Experimentally, SbO2 (phase not stated) has a formation enthalpy of -1.539 eV/atom (298 K). PBE gives SbO2 (space group P42/mnm) a formation energy of -1.0 eV/atom.

PBEsol predicts that Cd4HgSe5 (space group I-4) has a formation energy of -0.5 eV/atom.

When RbI (Fm-3m) is measured, the volume is 49.47 Å³/atom (diffraction). MS2 gives rocksalt rubidium iodide a volume of 51 Å³/atom.

PBE gives ScGa2AlO6 (space group Cm) ((100) biaxial strain, ε = +0.75%) a longest distance from Ga to its first shell of neighbours of 1.998 Å and a strain normal to the (100) plane of -0.638 %.

Measurements on TiAl (γ, P4/mmm) find a shear modulus of 75.7 GPa (298 K) and a Young's modulus of 170 GPa (approximate value). PBEsol predicts that γ-titanium aluminide (space group P4/mmm) has a density of states within about 0.2 eV of the Fermi level of 0.907 states/eV per atom, a mean Fermi velocity of 3.697 10⁵ m/s, a shear modulus (Hill average) of 72.20 GPa, a Young's modulus (Hill average) of 180.5 GPa, an elastic constant C11 of 207.8 GPa and an elastic constant C12 of 63.68 GPa.

LDA predicts that LiAlTaP3 (space group Ama2) (shear strain of +1.5% between the [001] and [010] directions) has a density of states within about 0.4 eV of the Fermi level of 0.301 states/eV per atom.

PET-MAD-S 1.6 (machine-learned potential) predicts that Sn2Ge3Si3 (space group Cm) has a formation energy of 0.1 eV/atom.

PBEsol gives a freestanding sheet of ScSbSeTe2 (under an in-plane biaxial strain of +2.4%) (remark: without LO-TO splitting) a highest zone-center phonon frequency of 232 cm-1.

PET-OMat-S+D3(BJ) (machine-learned potential) gives SiSSe (space group P3m1) an elastic constant C44 of 9.65 GPa and a Poisson's ratio (Hill average) of 0.284.

r2SCAN+D4 gives Mg2Cd2ZnHgTe6 (space group P1) a mean electron effective mass of 0.12 m_e.

LDA predicts that Mo3WSe8 (space group Pmm2) (-1.5% biaxial strain in the (010) plane) has a theoretical band gap of 0.7 eV.

HSE06 predicts that a freestanding sheet of HfTiS4 has an electron affinity of 5.4 eV.

MACE-MPA-0 (machine-learned potential) predicts that eta2-AlCu (space group C2/m) (+1.5% uniaxial deformation along [001]) has an energy relative to the unstrained cell of 1.349 meV/atom and a uniaxial stress, positive in tension of 2.034 GPa.

MACE-MPA-0 (machine-learned potential) gives MgHgTe2 (space group P4/mmm) a volume of 29 Å³/atom.

PBEsol gives CoNiSi (space group F-43m) a formation energy of -0.1 eV/atom.

PET-MAD-S 1.6 (machine-learned potential) gives K2LiAs (space group P63/mmc) (remark: without LO-TO splitting) a highest zone-center phonon frequency of 273 cm-1.